First-principles data

Crystal	Symmetry	Case	measured	Method	Remark	Result
Pb3Zr2TiO9	Amm2	-	-	r²SCAN+rVV10	doubtful	effective mass of electrons 1.94 m_0
half-Heusler ScNiBi	F-43m	-	-	PW91	-	mean atomic volume 20.4 Å³ per atom
Nb2SeTe3	P3m1	-	-	PBE+D3(BJ)	-	ΔH_f -0.52 eV/atom
NdMn4Co8	I4/mmm	-	-	PBE	-	mean atomic volume 12.4 Å³ per atom
hexagonal GaBNP	P-6m2, hexagonal	-	-	LDA	doubtful: it includes the strain energy of another functional's geometry	ΔH_f 1.47 eV/atom
BiPS3	-	sheet	-	PBEsol	-	ionization potential 5.58 eV
tetragonal Cr2Tl	I4/mmm, tetragonal	+1.5% uniaxial strain along [001]	-	PBE	-	mean atomic volume 15.4 Å³ per atom
monoclinic ScBN2	C2/m, monoclinic	-	-	vdW-DF-cx	doubtful: it includes the strain energy of another functional's geometry	ΔH_f -1.47 eV/atom
monoclinic Fe3CoB4	Pm, monoclinic	-2% uniaxial strain along [001]	-	r2SCAN	-	mean atomic volume 7.9 Å³ per atom
rhombohedral Al2InGaO6	R3, rhombohedral	at 4 GPa	-	PBEsol	doubtful	hole effective mass m_h* harmonically averaged over directions 1.801 m_0
triclinic Hg4S2SeTe	P1, triclinic	P1 order with 58% unlike pairs	-	Stillinger-Weber (force field)	-	mean atomic volume 27.8 Å³ per atom
TaMoSe4	-	sheet, +1.2% biaxial strain in its plane	-	PBE+rVV10L	-	theoretical band gap 0.00 eV
tetragonal LiCaMg2	P4/mmm, tetragonal	-	-	PBEsol	-	mean atomic volume 25.2 Å³ per atom
Mn3SeO6	R3	-	-	LAK	doubtful: it includes the strain energy of another functional's geometry	ΔH_f -1.59 eV/atom
half-Heusler TiPtGe	-	-	a = 5.935 Å (powder, diffraction)	PBE	-	cell length a 5.988 Å; crystal density 9.763 g/cm^3; mean distance to the closest neighbouring atom 2.593 Å; d_min(Ti–first shell) 2.593 Å; longest Ti bond length in the first coordination shell 2.593 Å
tetragonal InGaAl2N4	I-4, tetragonal	+2.4% uniaxial strain along [100], other dimensions held	-	LDA	-	strain energy E_s 5.496 meV per atom; stress along the uniaxial loading direction (positive for tension) 6.340 GPa
orthorhombic In2Al2N3P	Pmm2, orthorhombic	on the lattice of Ga2Al2N3P	-	LDA	-	theoretical band gap 0.00 eV
PbSrNF	R3m	-	-	SevenNet-0 (machine-learned potential)	doubtful: it relaxed to a cell whose proportions differ from the given one's by over 8%	elastic stiffness coefficient c44 1.01 GPa; Poisson's ratio (Hill) 0.354
monoclinic MgZnO2	Cm, monoclinic	+1% biaxial strain in the (010) plane, other dimensions held	-	PBEsol	-	effective mass of electrons 0.25 m_0
rhombohedral Sc2TeSe	R-3m, rhombohedral	on the lattice of Bi2TeSe	-	PBE	-	density of states within about 0.2 eV of the Fermi energy 1.030 states/eV per atom
SnSi4CGe4	R3m	at 4 GPa	-	PBEsol	-	mean atomic volume 19.4 Å³ per atom
trigonal GaAl3As4	P-3m1, trigonal	-3.6% biaxial strain in the (11-20) plane	-	GFN1-xTB (tight binding)	doubtful: it relaxed to a cell whose proportions differ from the given one's by over 8%	strain energy E_s 16.25 meV per atom; mean in-plane stress (negative in compression) -3.716 GPa
orthorhombic ZrTeO4	Cmmm, orthorhombic	-	-	PBEsol	-	cell length a 6.980 Å; cell length b 7.031 Å; lattice parameter c 3.307 Å; crystal density 5.788 g/cm^3; mean distance to the closest neighbouring atom 2.112 Å
trigonal Ba3SrTa2O9	P-3m1, trigonal	+2% biaxial strain in the (11-20) plane, other dimensions held	-	PBEsol	-	mean distance to the closest neighbouring atom 2.184 Å; d_min(Ba–first shell) 2.844 Å; longest Ba bond length in the first coordination shell 3.041 Å
YSi2	P6/mmm	-	volume 17.71 Å³/atom (diffraction)	PBEsol	-	mean atomic volume 18.6 Å³ per atom
NiW	P4/mmm	on the lattice of NiFe	-	PBEsol	-	mean distance to the closest neighbouring atom 2.468 Å; average nearest-neighbor distance at the 12-coordinate W site 2.478 Å
hexagonal AuNiO2	P6_3/mmc, hexagonal	-	-	PBEsol	-	mean atomic volume 11.2 Å³ per atom
orthorhombic In2Te3	Imm2, orthorhombic	+2% uniaxial strain along [001]	-	PBE+D3(BJ)	-	strain energy E_s 1.024 meV per atom; stress along the uniaxial loading direction (positive for tension) 0.467 GPa
ZrPt3Se5Te3	P3m1	+1% biaxial strain in the (0001) plane	-	PBE+D3(BJ)	-	cell length a 3.903 Å; lattice parameter c 20.89 Å; crystal density 8.765 g/cm^3; mean distance to the closest neighbouring atom 2.638 Å; d_min(Se–first shell) 2.554 Å; longest Se bond length in the first coordination shell 2.733 Å
tetragonal Na3ScF2Cl4	I4/mmm, tetragonal	on the lattice of Na3ScF2Br4	-	HSE03	-	theoretical band gap 5.29 eV
tetragonal Sr2Cu3O4I2	I4/mmm, tetragonal	-	-	r2SCAN	doubtful	net spin moment 0.10 μB/atom
Mo3S5Se	-	2D sheet	-	PBE	doubtful: it includes the strain energy of another functional's geometry	ΔH_f -0.90 eV/atom